Q: What does PET-OMat-S+D3(BJ) (machine-learned potential) give for GaCl2I (C2/m, #12) (under an applied pressure of 4.5 GPa)?
A: The volume is 26.4 Å³ per atom.

Task: estimate the HSE06 result for Cd3Zn2Te5 (R3m) (+1.5% uniaxial strain along [11-20]).
Answer: volume 33.0 Å³ per atom

Q: What does rVV10 give for Ti3SSe5 (P3m1, #156) (under an applied pressure of 2 GPa)?
A: The volume is 21.0 Å³ per atom.

Q: What does r2SCAN give for Al3GaN3As (P3m1, #156)?
A: The volume is 13.2 Å³ per atom.

Q: What does r2SCAN give for HfGe (P2_1/m, #11)?
A: The volume is 18.1 Å³ per atom.

Q: What does vdW-DF3-opt1 give for Pb5C2Ge2Sn (R3m)?
A: The volume is 25.2 Å³ per atom.

Task: estimate the r2SCAN result for Nb2Fe (I4/mcm).
Answer: volume 15.5 Å³ per atom

Q: What does PBEsol give for Zr2P2O (C2/m, #12)?
A: The volume is 18.1 Å³ per atom.

Task: estimate the PBEsol result for YPd3Au2 (Cmmm).
Answer: volume 18.2 Å³ per atom

Q: What does LDA give for Sc2SbTe (P-6m2, #187)?
A: The volume is 24.3 Å³ per atom.

Q: What does rigid-ion Morse (force field) give for MgZnO2 (P3m1) (2 + 2 superlattice)?
A: The volume is 11.8 Å³ per atom.

Task: estimate the MACE-MPA-0 (machine-learned potential) result for BiRuLaO6 (P312, #149).
Answer: volume 15.1 Å³ per atom

Q: What does OFR2 give for Al3Ta (Pm-3m, #221)?
A: The volume is 15.5 Å³ per atom.
As measured, Al3Ta (I4/mmm) has a volume of 15.75 Å³/atom (293 K, diffraction).

Q: What does LDA give for alpha-MgH2 (under an applied pressure of 3 GPa)?
A: The volume is 9.2 Å³ per atom.
As measured, MgH2 (P42/mnm) at ambient pressure has a volume of 10.27 Å³/atom (diffraction).

Q: What does HSE12s give for InY3O (Pm-3m, #221)?
A: The volume is 21.6 Å³ per atom.

Q: What does PET-OMat-S (machine-learned potential) give for In2BNAs2 (Cm, #8)?
A: The volume is 19.1 Å³ per atom.

Q: What does vdW-DF3-opt2 give for CoCd4 (I4/m, #87) (+2.25% isotropic strain within the (001) plane) (remark: doubtful)?
A: The volume is 19.6 Å³ per atom.

Task: estimate the r2SCAN+rVV10 result for Mn2La2O3S2 (I4/mmm, #139) (remark: not the ground state).
Answer: volume 16.8 Å³ per atom

Task: estimate the PBEsol result for Pb3S2Se (I4/mmm) (at 1 GPa).
Answer: volume 26.2 Å³ per atom

Task: estimate the PBEsol result for InGa2P3 (P3m1) (+1.6% biaxial strain in the (0001) plane).
Answer: volume 22.3 Å³ per atom

Q: What does r2SCAN give for Co2Pt5Ni (I4/mmm, #139)?
A: The volume is 14.0 Å³ per atom.

Task: estimate the HSE06 result for BaZnSi3 (I-4m2).
Answer: volume 20.5 Å³ per atom

Q: What does r2SCAN give for Au2SiS3 (Cmc2_1, #36)?
A: The volume is 23.9 Å³ per atom.

Task: estimate the r2SCAN result for VW3N4 (P3m1, #156) (remark: doubtful).
Answer: volume 11.5 Å³ per atom

Q: What does r2SCAN give for GaCoFeHf (F-43m, #216)?
A: The volume is 13.2 Å³ per atom.

Task: estimate the rVV10 result for BiSbSTe2 (Cm, #8).
Answer: volume 32.0 Å³ per atom

Task: estimate the r2SCAN result for RuW (Cmmm, #65).
Answer: volume 14.8 Å³ per atom

Task: estimate the PET-OMat-S (machine-learned potential) result for ordered Mg0.75Cd0.25O (Cmmm, #65).
Answer: volume 10.8 Å³ per atom

Task: estimate the rVV10 result for ordered AlPSe2.5S0.5 (Cm, #8).
Answer: volume 25.8 Å³ per atom

Task: estimate the MACE-MPA-0 (machine-learned potential) result for SrSnO3 (R-3c).
Answer: volume 13.7 Å³ per atom
In experiments on SrSnO3 (Pnma), the volume is 13.13 Å³/atom (diffraction).

Task: estimate the PBEsol result for AlGa4InP6 (P3m1, #156).
Answer: volume 21.0 Å³ per atom

Task: estimate the LDA result for AgCo7 (Fm-3m, #225).
Answer: volume 10.8 Å³ per atom